{"compound": "body-centered cubic K", "system": "(110) surface, slab thickness = 18.7 Å", "method": "DFT (PBE)", "surface energy per unit area [J/m2]": 0.1, "measured": "K (Im-3m): mean surface energy 0.12 J/m²"}
{"compound": "HfTaC2", "space_group": "P4/mmm, tetragonal", "system": "(110) surface, slab thickness = 9.1 Å", "method": "PET-MAD-S 1.6 (machine-learned potential)", "surface energy per unit area [J/m2]": 1.6}
{"compound": "In3Al3P3Sb2As", "space_group": "P31m, trigonal", "system": "(10-10) surface, slab thickness = 6.3 Å", "method": "DFT-LDA", "conduction band minimum below the vacuum level [eV]": 4.8}
{"compound": "Na3AgSb4Se7S", "space_group": "Cm, monoclinic", "method": "BLYP", "remark": "doubtful: it includes the strain energy of another functional's geometry", "ΔE_f [eV/atom]": -0.5}
{"compound": "Ag", "space_group": "Fm-3m", "system": "(111) surface, 9.4 Å film", "method": "DFT (PBEsol)", "density of electronic states g(E) within roughly 0.2 eV on either side of the Fermi level [states/eV per atom]": 0.293}
{"compound": "ScInO3", "space_group": "R-3, rhombohedral", "system": "neutral Sc vacancy (VSc), supercell size: 40 atoms", "method": "revTPSS", "theoretical largest spacing between adjacent energy levels near the Fermi level [eV]": 2.643, "theoretical energy of the lowest unoccupied state relative to the highest occupied state [eV]": 0.250}
{"compound": "B2 CsCl", "system": "(110) surface, slab thickness = 8.4 Å", "method": "PBE+D4", "conduction band minimum below the vacuum level [eV]": 1.1}
{"compound": "GeSiO4", "space_group": "P-421m, tetragonal", "system": "(100) surface, slab thickness = 8.6 Å", "method": "DFT-LDA", "conduction band minimum below the vacuum level [eV]": 5.9}
{"compound": "AuSb2GaTe5", "space_group": "P3m1, trigonal", "system": "neutral Te vacancy (VTe) (site 4 of 5), supercell size: 36 atoms", "method": "DFT (PBE)", "density of electronic states g(E) within roughly 0.4 eV on either side of the Fermi level [states/eV per atom]": 0.454}
{"compound": "TaW2Mo2", "space_group": "I4/mmm", "method": "SevenNet-0 (machine-learned potential)", "V/N [Å³ per atom]": 17}
{"compound": "ZrS2", "space_group": "P63mc, hexagonal", "method": "HSE06@PBE", "theoretical energy gap [eV]": 1.8, "measured": "ZrS2 (phase not stated): band gap 1.7 eV (bulk)"}
{"compound": "β-InSe", "space_group": "P63/mmc, hexagonal", "system": "freestanding sheet, layer count 3", "method": "PBE+D3(BJ)", "conduction band minimum below the vacuum level [eV]": 4.6, "measured": "InSe (layered, R3m): electron affinity 4.45 eV (few layers)"}
{"compound": "AlIn2GaTe3Se", "space_group": "Immm, orthorhombic", "method": "SevenNet-l3i5 (machine-learned potential)", "Debye temperature (elastic) [K]": 196.2}
{"compound": "Mg2Mo3O8", "space_group": "P63mc, hexagonal", "system": "P replacing O (PO) (next to 1 Mg and 3 Mo), 1/16 substitution", "method": "RPBE", "remark": "doubtful: the cell's symmetry or starting geometry may have kept it from a lower structure", "density of electronic states g(E) within roughly 0.4 eV on either side of the Fermi level [states/eV per atom]": 0.253}
{"compound": "Ga4Sb3P", "space_group": "P-43m, cubic", "system": "neutral Ga vacancy (VGa), supercell size: 32 atoms", "method": "DFT (PBE)", "mean outward displacement of first-shell atoms from the defect site [Å]": -0.261, "largest atomic shift in the host crystal [Å]": 0.352}
{"compound": "FeSO4F", "space_group": "C2/c, monoclinic", "method": "DFT (PBEsol)", "remark": "not the ground state; doubtful", "lattice constant b [Å]": 7.159, "measured": "a = 7.365, b = 7.09, c = 7.368 Å (2 K, neutron powder diffraction, on the paper's own axes)"}
{"compound": "HfTi3O8", "space_group": "C222, orthorhombic", "system": "Nb replacing Ti (NbTi) (site 1 of 2), 1/9 substitution", "method": "DFT (PBE)", "remark": "doubtful: it includes the strain energy of another functional's geometry", "substitution energy [eV]": 1.4}
{"compound": "HfTaSe4", "space_group": "P2/m, monoclinic", "system": "freestanding sheet, thickness 1 layer", "method": "PBE+D3(BJ)", "work function φ [eV]": 4.8}
{"compound": "Ta2O5", "space_group": "Cmmm", "system": "(110) surface, 7.4 Å film", "method": "DFT (PBE)", "mean nearest-neighbour distance [Å]": 1.886, "film thickness measured between the outermost atomic centers [Å]": 5.552, "minimum interatomic distance [Å]": 1.832}
{"compound": "Fe3Co", "space_group": "Cmmm, orthorhombic", "system": "(010) surface, slab thickness = 6.0 Å", "method": "SevenNet-0 (machine-learned potential)", "surface energy per unit area [J/m2]": 1.6}
{"compound": "NbN", "space_group": "I41md, tetragonal", "system": "(110) surface, slab thickness = 6.1 Å", "method": "DFT (PBEsol)", "conduction band minimum below the vacuum level [eV]": 2.9}
{"compound": "TiFe", "space_group": "Pm-3m", "method": "DFT (PBEsol)", "density of electronic states g(E) within roughly 0.4 eV on either side of the Fermi level [states/eV per atom]": 0.424}
{"compound": "Bi2ZnS4", "space_group": "I-42d, tetragonal", "method": "DFT (PBE)", "hole conductivity effective mass (directional harmonic mean) [mₑ]": 2.427}
{"compound": "AlB2-type CrB2", "method": "DFT (PBEsol)", "V/N [Å³ per atom]": 7, "measured": "volume 7.82 Å³/atom (diffraction)"}